crystal & symmetry & system & method & remark & result & expt. \\
\hline
monoclinic BiTa4S7 & C2/m, #12 & near pair & TM & - & DOS within ~0.4 eV of E_F 0.498 states/eV per atom & - \\
tetragonal GaZn2Ir4Mg & P4/mmm, #123 & point defect Pb_Ga, site fraction 1/4 & GAM & doubtful: it includes the strain energy of another functional's geometry & substitution energy 2.7 eV & - \\
tetragonal Cu6AgIr & P4/mmm, #123 & point defect Cu_Ag⁰, calculated in a cell of 32 atoms & HSE06 hybrid DFT & - & DOS within ~0.4 eV of E_F 0.311 states/eV per atom & - \\
orthorhombic PtNi3S4 & Fmmm, #69 & - & GGA-PBEsol & - & DOS within ~0.4 eV of E_F 0.481 states/eV per atom; energy relative to the composition-weighted average of PtS and NiS in their P42/mmc forms 6.809 meV/atom & - \\
ZrTe3 & P21/m & - & optB88-vdW & - & DOS within ~0.4 eV of E_F 0.307 states/eV per atom & - \\
RuGa2 & Fddd & - & HSE06 hybrid DFT & doubtful: it includes the strain energy of another functional's geometry & E_f -0.6 eV per atom & formation enthalpy -123 kJ/mol (give or take 0.017, by direct synthesis calorimetry) \\
trigonal YH6Cu3O6Cl3 & P-3m1, #164 & point defect F_Cl (14-fold site), site fraction 1/6 & r2SCAN meta-GGA & not the ground state & M_tot per cell 6 μ_B; highest spin moment of any atom 0.713 μ_B & - \\
cubic Na3SeH & Pm-3m, #221 & - & PBEsol+D3(BJ) & - & atomic volume 17 A^3/atom & - \\
rhombohedral Zn4BeS3Te2 & R3m, #160 & - & PET-OMat-S (machine-learned potential) & without LO-TO splitting & highest optical phonon frequency at Γ 493 1/cm & - \\
Ru6Cu2IrCo6 & Cm & - & HSE06 hybrid DFT & not the ground state & computed E_g 0.0 eV & - \\
rhombohedral PbFrF3 & R3c, #161 & point defect v_F⁰, calculated in a cell of 30 atoms & HSE06 hybrid DFT & - & computed widest gap in the density of states around E_F 2.111 eV; computed HOMO-LUMO gap 1.055 eV; M_tot per cell 1 μ_B; highest spin moment of any atom 0.255 μ_B & - \\
triclinic GaIn5Mg4 & P-1, #2 & point defect In_Mg⁰ (next to 1 Ga, 8 In and 3 Mg), 30-site supercell, all Δμ = 0 relative to the elemental phases & r2SCAN+D3(BJ) & doubtful: it includes the strain energy of another functional's geometry & ΔE_f 0.3 eV & - \\
tetragonal GaInCa2N2 & P4mm, #99 & point defect v_Ga⁰, calculated in a cell of 24 atoms & HSE06 hybrid DFT & - & DOS within ~0.4 eV of E_F 0.205 states/eV per atom & - \\
orthorhombic Ir6FeTa & Pmma, #51 & - & GGA-PBEsol & not the ground state & DOS within ~0.4 eV of E_F 0.787 states/eV per atom; spin polarization near the Fermi level 9.92 %; highest spin moment of any atom 2.801 μ_B & - \\
TlSe-type InGaSe2 & I4/mcm & Hg substituting for Ga, 1 in 8 & r2SCAN+SOC & doubtful: it includes the strain energy of another functional's geometry & substitution energy 1.8 eV & - \\
orthorhombic Na2CsH3 & Immm, #71 & point defect v_H⁰ (4-fold site), 30-site supercell, all Δμ = 0 relative to the elemental phases & HSE06 hybrid DFT & doubtful: it includes the strain energy of another functional's geometry & ΔE_f 1.0 eV & - \\